First-principles data

ZrPt (space group Pnma) was studied in r2SCAN, where its atomic volume equals 19.1 Å³/atom. In experiments on ZrPt (Pm-3m), the volume is 18.13 Å³/atom (diffraction).